We ran MS2 on CdSiP2 (I-42d) and found that its B0 is 86 GPa. Experiment gives CdSiP2 (I-42d) a bulk modulus of 97 GPa (chalcopyrite).
When monoclinic Ca₄GdO(BO₃)₃ (gadolinium calcium oxyborate) (Cm) is calculated with r2SCANh, the B0 is 109 GPa.
When β-HfB₂O₅ is calculated with rVV10, the B0 is 223 GPa. In the lab, it shows a bulk modulus of 223 GPa (single crystal, synchrotron single-crystal X-ray diffraction in a diamond anvil cell).
We ran r2SCAN0 on manganese aluminum oxide spinel and found that its B0 is 213 GPa. Experiment gives MnAl2O4 (Fd-3m) a bulk modulus of 200 GPa (single crystal, Brillouin scattering).
When hexagonal AlTi₄N₃ (P6₃/mmc) is calculated with PBE0, the B0 is 226 GPa. Measurements on it find a bulk modulus of 185 GPa (sound velocities).
When colquiriite-type lithium strontium aluminum fluoride is calculated with HSEsol, the B0 is 66 GPa.
We ran DFT (PBEsol) on Si2ON2 (Cmc21) and found that its B0 is 125 GPa.
When rhombohedral Ca₂N (dicalcium nitride) (R3̄m) is calculated with r2SCAN+rVV10, Reuss's bound at 300 K, the B0 is 33 GPa. As measured, it has a bulk modulus of 45 GPa (synchrotron powder XRD in a diamond-anvil cell at room temperature).
We ran PET-OMAD, Reuss's bound at 300 K, on a structure that the potential relaxed and DFT didn't on wolframite InTaO4 (P2/c) and found that its B0 is 172 GPa. Measurements on it find a bulk modulus of 179 GPa (wolframite).
We ran BEEF-vdW on cubic LaRu₄P₁₂ (Im3̄) and found that its B0 is 156 GPa. When it is measured, the bulk modulus is 172 GPa (filled skutterudite).
We ran PET-MAD, Reuss's bound at 300 K, on a structure that the potential relaxed and DFT didn't on trigonal magnesium bismuthide and found that its B0 is 38 GPa. Experimentally, it has a bulk modulus of 37 GPa (trigonal CaAl2Si2-type, 300 K, equation of state fit to powder XRD).
When scheelite zirconium germanate is calculated with PBE+D3, the B0 is 211 GPa. Experiment gives ZrGeO4 (I41/a) a bulk modulus of 238 GPa (high-pressure angle-dispersive powder X-ray diffraction).
When L12 FeNi₃ is calculated with B3LYP, the B0 is 169 GPa.
When BIBO (BiBO) is calculated with rev-vdW-DF2, Reuss's bound, as under hydrostatic pressure, the B0 is 21 GPa. In experiments on it, the bulk modulus is 38 GPa (high-pressure powder XRD).
When Bi2MnTe4 (R-3m) is calculated with LAK, Reuss's bound, as under hydrostatic pressure, the B0 is 24 GPa.
We ran BEEF-vdW on hexagonal W₅B₂₁ (P6₃/m) and found that its B0 is 282 GPa.